Simulation summary

Crystal & Symmetry & System & Functional & G-modulus [GPa] & Young's modulus E [GPa] & lab value \\
\hline
lithium fluoroborate (LiBF4) & Cmcm, no. 63 & - & r2SCAN+rVV10 & 28 & 67 & - \\
NbGa5 & P4/mmm, no. 123 & - & PBE & 42 & 109 & - \\
GdFeNi5Si4 & Amm2, no. 38 & - & r2SCAN & 83 & 214 & - \\
Hf3BiN & Cmcm, no. 63 & spin-paired calculation & r2SCAN & 40.7 & 109 & - \\
Hg2CdSe3 & Imm2, no. 44 & - & r2SCAN+rVV10 & 13 & 36 & - \\
disilicon dinitride oxide (Si2ON2) & Cmc2_1, no. 36 & - & r2SCAN & 92 & 208 & shear modulus 100 GPa (ceramic, 99.6% dense), Young's modulus 222 GPa (ceramic, hot pressed with 5 wt% MgO, 99% dense) \\
C15 ytterbium dialuminide & - & - & r2SCAN & 56 & 133 & - \\
epsilon-niobium mononitride & P6_3/mmc, no. 194 & - & r2SCAN & 221 & 543 & NbN (hexagonal epsilon-NbN, P63/mmc): shear modulus 200.5 GPa (ceramic, 300 K, ultrasonic interferometry); NbN (hexagonal): Young's modulus 480 GPa \\
Nb7Sb & Im-3m, no. 229 & - & PBE & 57 & 154 & - \\
CaRu2P2 & I4/mmm, no. 139 & - & r2SCAN & 82 & 194 & - \\
A15 Mo3Al & - & - & r2SCAN & 130 & 330 & - \\
gadolinium sesquichloride (Gd2Cl3) & C2/m, no. 12 & - & r2SCAN+rVV10 & 19.3 & 49 & - \\
Ni11Ga9 & P4/m & - & r2SCAN & 44 & 122 & - \\
Sc3MgN & Pm-3m & - & PBE & 49 & 125 & - \\
Te4O11F2 & C2/c, no. 15 & - & r2SCAN & 84 & 198 & - \\
NaLiTeO4 & P2/m, no. 10 & - & r2SCAN+rVV10 & 34 & 85.7 & - \\
thortveitite-type Mn2P2O7 & C2/m & - & r2SCAN+U & 53 & 139 & - \\
NbCoGe & P6_3mc, no. 186 & spin-paired calculation & r2SCAN & 98 & 248 & - \\
BaGa4 & I4/mmm & - & r2SCAN & 37 & 90 & - \\
FeOs2O6 & C2, no. 5 & - & r2SCAN+U & 120 & 311 & - \\
LiIrAl2 & Fm-3m, no. 225 & - & PBE & 62 & 162 & - \\
Os3Rh & Pm-3m, no. 221 & - & PBE & 243 & 596 & - \\
cubic barium calcium tungstate & - & - & r2SCAN & 71 & 179 & - \\
GdSn2 & Cmcm, no. 63 & - & r2SCAN & 40 & 98 & - \\
Na2TiTeO6 & R3, no. 146 & - & r2SCAN+rVV10 & 45 & 117 & - \\
Ti2B2H3 & R-3m, no. 166 & - & r2SCAN & 155 & 375 & - \\
Li2HgO2 & I4/mmm, no. 139 & - & r2SCAN & 22 & 59 & - \\
PbAl2GeO6 & R-3, no. 148 & - & r2SCAN+rVV10 & 45 & 109 & - \\
Sm2ZrN2S2 & R-3m & - & r2SCAN+rVV10 & 29 & 75 & - \\
Mg4CoO5 & I4/m & - & r2SCAN+U & 122.2 & 296 & - \\
Ba2OTe & P4/nmm, no. 129 & - & r2SCAN+rVV10 & 18 & 47 & - \\
dithallium telluride (Tl2Te) & P-3m1, no. 164 & - & r2SCAN+rVV10 & 12 & 31 & - \\